{"compound": "triclinic yttrium nickel manganese oxide (Y4Ni3MnO12)", "space_group": "P-1, No. 2", "method": "r²SCAN+U", "NV (300 K) [per cm³]": 3e+19, "splitting between the top valence band and the next same-spin band [eV]": 0.00, "E_VBM − E_VBM(opposite spin) [eV]": 0.58}
{"compound": "orthorhombic K2SbF5", "space_group": "Cmcm, No. 63", "method": "r²SCAN", "V/N [Å³ per atom]": 16.9, "measured": "volume = 17.45 Å³/atom (diffraction)"}
{"compound": "tetragonal cobalt zinc germanide (CoZnGe)", "space_group": "P4_2/mmc, No. 131", "method": "r²SCAN", "enthalpy of formation [eV/atom]": -0.01}
{"compound": "MgPd2Sb", "space_group": "Fm-3m", "method": "r²SCAN", "density of states at the Fermi energy [per eV per atom]": 0.30}
{"compound": "triclinic ZnSb4(NH3)6S7", "space_group": "P-1, No. 2", "method": "r²SCAN+rVV10", "V/N [Å³ per atom]": 13.7}
{"compound": "Cu6Fe2SnS8", "space_group": "P-4m2", "method": "r²SCAN", "average QTAIM charge of Cu [e]": 0.56, "average QTAIM charge of Fe [e]": 0.99, "average QTAIM charge of Sn [e]": 1.54, "average QTAIM charge of S [e]": -0.86}
{"compound": "hexagonal hafnium ruthenium arsenide (Hf6RuAs2)", "space_group": "P-62m, No. 189", "method": "r²SCAN", "interband ε2 at 0.5 eV": 61, "interband ε2 at 0.75 eV": 41, "interband ε2 at 1 eV": 33, "interband ε2 at 1.25 eV": 28, "interband ε2 at 1.5 eV": 28, "interband ε2 at 2 eV": 21}
{"compound": "hexagonal Ca-Mn-Al compound CaMn2Al9", "space_group": "P6/mmm, No. 191", "method": "r²SCAN", "largest sphere-integrated spin magnetic moment [Bohr magnetons]": 2.50}
{"compound": "Nb3SeI3Br4", "space_group": "P3m1", "method": "r²SCAN+rVV10", "NN Nb–Se separation [angstrom]": 2.52, "NN Nb–Br separation [angstrom]": 2.57, "NN Nb–I separation [angstrom]": 2.88}
{"compound": "triclinic C24H32CdN4O14S2", "space_group": "P-1, No. 2", "method": "r²SCAN+rVV10", "mean N Bader volume [Å^3]": 16.3, "mean H Bader volume [Å^3]": 3.9, "mean Cd Bader volume [Å^3]": 14.9, "mean C Bader volume [Å^3]": 10.3, "mean O Bader volume [Å^3]": 18.1, "mean S Bader volume [Å^3]": 5.1}
{"compound": "orthorhombic Ca-Pt-Zn compound Ca3Pt5Zn6", "space_group": "Pmmn, No. 59", "method": "r²SCAN", "enthalpy of formation [eV/atom]": -0.76}
{"compound": "hexagonal Zr-Co-Ga compound Zr6CoGa2", "space_group": "P-62m, No. 189", "method": "r²SCAN", "NN Zr–Co separation [angstrom]": 2.57, "NN Zr–Ga separation [angstrom]": 2.91}